SevenNet-0 (machine-learned potential) run on TiTaMo2 (Imm2), +1% biaxial strain in the (100) plane finished: mean atomic volume = 16.6 A^3/atom
DFT (PBEsol) run on GaAlBi2 (R3m) finished: mean atomic volume = 31.9 A^3/atom
r2SCAN meta-GGA run on Mo5W2 (C2/m) finished: mean atomic volume = 15.8 A^3/atom
MACE-MPA-0 (machine-learned potential) run on NbSiAs (P4/nmm) finished: mean atomic volume = 16.4 A^3/atom [experiment: volume = 16.04 Å³/atom (diffraction)]
MACE-MPA-0 (machine-learned potential) run on frankdicksonite (BaF2) finished: mean atomic volume = 20.9 A^3/atom [experiment: volume = 19.86 Å³/atom (diffraction)]
PBE+D3(BJ) run on MgSiN2 (R3m) finished: mean atomic volume = 10.8 A^3/atom
DFT (PBEsol) run on BiScNa2Sb (P4/nmm) finished: mean atomic volume = 30.3 A^3/atom
DFT (PBEsol) run on rutile-type WO2 finished: mean atomic volume = 10.9 A^3/atom [experiment: WO2 (P21/c): volume = 11.09 Å³/atom (diffraction)]
PET-OMAD-S (machine-learned potential) run on Mo3Nb3C4 (P4mm) finished: mean atomic volume = 12.0 A^3/atom
rSCAN run on rocksalt ZrN finished: mean atomic volume = 12.0 A^3/atom [experiment: volume = 11.99 Å³/atom (diffraction)]
rVV10 run on ScGe2SbTe5 (P3m1) finished: mean atomic volume = 30.7 A^3/atom
DFT-LDA run on AlCuOSe (R3m) finished: mean atomic volume = 14.7 A^3/atom
MACE-MPA-0 (machine-learned potential) run on AuMgNa4 (I422), +1.5% biaxial strain in the (110) plane finished: mean atomic volume = 29.7 A^3/atom
DFT (PBEsol) run on Pb7Pt4Sb (R3) finished: mean atomic volume = 24.9 A^3/atom
PET-OMAD-S (machine-learned potential) run on ScGa2AlN4 (P-42m), -1% biaxial strain in the (001) plane finished: mean atomic volume = 11.7 A^3/atom
DFT (PBEsol) run on AuBiTe2O8 (P2), at 12 GPa finished: mean atomic volume = 12.6 A^3/atom